Relaxed structures from a DFT study of 2H-MoS2 (P63/mmc) with Ti on 4.17% of the Mo sites (7.7×10²⁰ cm⁻³); bulk layered crystal, periodic array of neutral dopants, at the undoped r2SCAN+rVV10 lattice

They can include metastable forms, forms that only their symmetry keeps from distorting, and reference structures, such as a clean host or a free molecule. Many lattices were held, and may come from another functional.

A doped cell (23 Mo, 48 S and 1 Ti atoms), relaxed in r2SCAN+rVV10 on the undoped crystal's lattice:
72
Lattice="0 10.9923 0 -9.5196 5.4962 0 0 0 12.4361" pbc="T T T"
S -6.317 3.649 1.552
S -3.146 3.647 1.556
S -7.903 6.393 1.573
S -4.733 6.391 1.552
S -1.576 6.431 1.551
S -6.359 9.142 1.557
S -3.188 9.144 1.551
S -9.512 9.182 1.572
S -7.928 11.927 1.551
S -4.772 11.887 1.551
S -1.602 11.889 1.573
S -9.512 14.673 1.557
Mo -7.896 4.559 3.109
Mo -4.73 4.561 3.108
Mo -1.577 4.608 3.108
Ti -9.513 7.324 3.109
Mo -6.312 7.304 3.108
Mo -3.166 7.322 3.108
Mo -7.928 10.104 3.108
Mo -4.775 10.057 3.108
Mo -1.609 10.056 3.108
Mo -9.512 12.844 3.108
Mo -6.339 12.818 3.108
Mo -3.194 12.8 3.108
S -7.902 6.393 4.643
S -9.512 9.182 4.643
S -1.603 11.889 4.643
S -6.316 3.649 4.664
S -3.146 3.647 4.659
S -4.733 6.392 4.664
S -1.576 6.43 4.664
S -6.359 9.143 4.659
S -3.189 9.145 4.664
S -7.928 11.926 4.664
S -4.772 11.887 4.664
S -9.513 14.673 4.659
S -3.173 1.831 7.767
S 0 1.832 7.767
S -7.933 4.581 7.767
S -4.76 4.58 7.768
S -1.586 4.58 7.767
S -6.347 7.328 7.767
S -3.173 7.328 7.768
S 0 7.329 7.768
S -7.934 10.076 7.767
S -4.76 10.076 7.768
S -1.587 10.077 7.767
S -6.347 12.825 7.768
Mo -1.586 0.916 9.325
Mo -6.347 3.665 9.325
Mo -3.172 3.664 9.325
Mo 0 3.664 9.325
Mo -7.933 6.413 9.325
Mo -4.76 6.412 9.325
Mo -1.586 6.412 9.325
Mo -6.347 9.16 9.325
Mo -3.173 9.161 9.325
Mo 0 9.162 9.325
Mo -7.933 11.908 9.325
Mo -4.76 11.908 9.325
S -3.173 1.831 10.884
S 0 1.832 10.884
S -7.933 4.581 10.884
S -4.76 4.58 10.883
S -1.586 4.58 10.884
S -6.347 7.327 10.884
S -3.173 7.328 10.883
S 0 7.329 10.883
S -7.934 10.076 10.884
S -4.76 10.076 10.883
S -1.587 10.077 10.884
S -6.347 12.825 10.883
